Computed values

PBE+rVV10L predicts that a sheet of BiTeI (+2% biaxial strain in its plane) (remark: doubtful) has an ionization potential (IP) of 6.06 eV.
PET-OMAD-S (machine-learned potential) predicts that the sodium platinum oxide Na2PtO2 (space group No. 71) (+2.4% biaxial strain in the (001) plane) has an average volume per atom of 14.0 A^3/atom. Measurements on unstrained Na2PtO2 (Immm) find a volume of 13.71 Å³/atom (diffraction).